DFT results

* hexagonal niobium disilicide: HISS+SOC density of states within about 0.2 eV of the Fermi level 0.276 states/eV per atom
* CsPbSbBr6 (P312): r2SCAN mean electron effective mass 0.73 electron masses
* Mg2Zn4S3Te3 (P3m1): HSE06 calculated band gap 1.4 eV
* SrIr3Ga2 (P6/mmm): r2SCAN bulk modulus 165 GPa
* LiHfPtTl (F-43m): r2SCAN hole mass (harmonic mean over directions) 0.459 m_e
* InSbSe (Pm): HSE06+D3(BJ) volume 31 Å³ per atom
* ScNbSn (P4/nmm): TM volume 21 Å³ per atom
* MgHfIrIn (F-43m): r2SCAN density 11.97 g/cm³, mean distance to the nearest neighbour 2.843 Å, lattice constant a 6.565 Å, mean distance from the In site to its 8 nearest neighbours 2.843 Å
* MgTlAsCl6 (P312), keeping the MgTlSbCl6 lattice: rVV10+SOC (remark: doubtful: it relaxed to a cell whose proportions differ from the given one's by over 8%; without LO-TO splitting) highest zone-center phonon frequency 263 cm⁻¹
* Sr3Al2O6 (tristrontium aluminate) (I4/mmm): HISS calculated band gap 4.5 eV [experiment: Sr3Al2O6 (Pa-3): band gap 6.3 eV]
* PNSe (I212121): PBEsol formation energy -0.1 eV per atom
* Sc3O4Br (P4/mmm): optB86b-vdW mean electron effective mass 1.05 electron masses
* hexagonal diamond silicon (P63/mmc), -0.5% [0001] uniaxial strain: PET-MAD-S 1.6 (machine-learned potential) (remark: without LO-TO splitting) highest zone-center phonon frequency 512 cm⁻¹ [experiment: unstrained Si (4-layer polytype, P63/mmc): highest zone-centre phonon 516 cm⁻¹ (powder, Raman at room temperature)]
* TaNi5 (F-43m), +2.4% [111] uniaxial strain: r2SCAN volume 12 Å³ per atom
* Sr2CN2I2 (C2/m): HSE06+BSE binding energy of the lowest direct exciton 0.805 eV, refractive index at 589 nm with excitons 2.028
* Ca2FeCo3Si2P2 (C2): r2SCAN lattice constant a 5.395 Å, lattice constant b 9.797 Å, lattice constant c 5.397 Å, density 5.017 g/cm³, mean distance to the nearest neighbour 2.362 Å, β of the conventional cell 90.02 °
* InAl3P2As2 (Pmm2): PBEsol lowest optical phonon at the zone centre (negative if imaginary) 61.01 cm⁻¹, mean lattice thermal conductivity at 300 K 22.35 W/(m K), mean lattice thermal conductivity at 300 K with a single isotope of each element 22.38 W/(m K)
* Cr2MoFe (R-3m): AM05 calculated band gap 0.0 eV
* YNbP2 (R-3m): PBEsol density of states within about 0.2 eV of the Fermi level 0.372 states/eV per atom, mean Fermi velocity 4.472 10⁵ m/s, shear modulus (Hill average) 77.97 GPa, Young's modulus (Hill average) 195.7 GPa, elastic constant C11 232.8 GPa, elastic constant C12 66.44 GPa
* ordered Si0.5Ge0.5 (P21), -3% [100] uniaxial strain: DD-r2SCANH calculated smallest direct gap 1.262 eV
* W6PtGa (Pm-3): HISS+SOC (remark: doubtful) density of states within about 0.2 eV of the Fermi level 0.275 states/eV per atom
* HfMo4 (R-3m): LDA calculated band gap 0.0 eV
* YPdZnGa2 (I-4m2): MACE-MPA-0 (machine-learned potential) (remark: without LO-TO splitting) highest zone-center phonon frequency 215 cm⁻¹
* BeHg3S4 (P-43m): PET-MAD-S 1.6 (machine-learned potential) (remark: without LO-TO splitting) highest zone-center phonon frequency 482 cm⁻¹
* cubic boron arsenide, (110) in-plane biaxial strain of -1%: r2SCAN volume 13 Å³ per atom [experiment: unstrained BAs (F-43m): volume 13.63 Å³/atom (diffraction)]
* Mg2LaS3 (P-3m1): PBEsol (remark: without LO-TO splitting) highest zone-center phonon frequency 360 cm⁻¹
* Mg2Zn3Se4Te (Imm2): LDA calculated band gap 1.2 eV
* In4S4TeSe (Imm2): TPSSh calculated smallest direct gap 2.385 eV
* Cs2ScInI4Br2 (P-1): r2SCAN-L (remark: doubtful) hole mass (harmonic mean over directions) 0.698 m_e
* BaCa2Sb2 (P-3m1): LDA mean electron effective mass 0.48 electron masses
* CaBi2O4 (R-3m): r2SCAN+rVV10 lowest optical phonon at the zone centre (negative if imaginary) 45.22 cm⁻¹
* HfNbPtS6 (P3m1): rVV10 elastic constant C33 44.09 GPa, elastic constant C44 14.22 GPa, Poisson's ratio (Hill average) 0.241